With r2SCAN+D3(BJ), we obtain for VPt2S4Te2 in C2/m a magnetic moment of 0.16 Bohr magnetons per atom.

With GGA-PBEsol, we obtain for manganese diboride in P6/mmm, #191 (+2.4% uniaxial deformation along [0001]) a magnetic moment of 0.00 Bohr magnetons per atom. As measured, unstrained MnB2 (P6/mmm) has a saturation moment per atom of 0.19 μB (per Mn atom, corrected for Mn3B4 impurity).

Calculations on Cr2PdTe6 in P-31m (+1% uniaxial strain along [11-20]) with r2SCAN+rVV10 yield a magnetic moment of 0.60 Bohr magnetons per atom.

Calculations on BaCo2Ge (barium cobalt germanide) in P63/mmc, #194 with HSE yield a magnetic moment of 0.99 Bohr magnetons per atom.

Calculations on YMn2Co2 intermetallic in I4/mmm, #139 (with the lattice vectors of YTi2Co2) with r²SCAN yield a magnetic moment of 1.83 Bohr magnetons per atom.

With WC, we obtain for CsRbVF2Br4 in I-4m2 a magnetic moment of 0.11 Bohr magnetons per atom.

Calculations on TiCo4Pt intermetallic in F-43m, #216 ((111)-plane biaxial strain: -1.5%, cell clamped out of plane) with DFT-LDA yield a magnetic moment of 0.74 Bohr magnetons per atom.

With HSE, we obtain for Gd2C in R-3m a magnetic moment of 5.13 Bohr magnetons per atom. As measured, it has a saturation moment per atom of 5.2 μB (anti-CdCl2-type layered rhombohedral, single crystal, 2 K, vibrating sample magnetometry).

With SCAN+rVV10, we obtain for B1 C3 Fe2 in Fmm2, #42 (with the lattice vectors of Ru2BC3) a magnetic moment of 0.91 Bohr magnetons per atom.

With MGGAC, we obtain for HfZrVSe6 in R3 a magnetic moment of 0.12 Bohr magnetons per atom.

Calculations on Fe5B2Si in I4/mcm (+2.4% uniaxial strain along [100]) with r2SCAN-L yield a magnetic moment of 1.25 Bohr magnetons per atom. Experimentally, Fe5B2Si (I4/mcm) has a net moment of 1.13 μB/atom (at 5 K, from the magnetisation in 5 T, on a polycrystal).

With GGA-PBEsol, we obtain for Mn3Si in Fm-3m (+1% biaxial strain in the (001) plane, other dimensions held) (remark: doubtful) a magnetic moment of 0.26 Bohr magnetons per atom.

With OFR2, we obtain for Sr2FeIr4Ge3 in P-4m2 (-1.5% uniaxial strain along [110]) a magnetic moment of 0.33 Bohr magnetons per atom.

Calculations on MnAu8Cu2 in C2/m (+1.5% biaxial strain in the (100) plane, other dimensions held) with HSEsol yield a magnetic moment of 0.41 Bohr magnetons per atom.

Calculations on Mn2Fe2Co3 in R3m with GGA-PBEsol yield a magnetic moment of 1.20 Bohr magnetons per atom.

Calculations on SrOsFeO6 (strontium osmium iron oxide) in P-31m, #162 with GGA-PBEsol (remark: not the ground state) yield a magnetic moment of 0.30 Bohr magnetons per atom.